HSE06 hybrid DFT gives C1b MgAgAs a cell volume per atom of 20.8 Å3/atom. When it is measured, the volume is 20.25 Å³/atom (diffraction).

r2SCAN meta-GGA predicts that Hg2Nb2O7 (Fd-3m) has a cell volume per atom of 13.1 Å3/atom.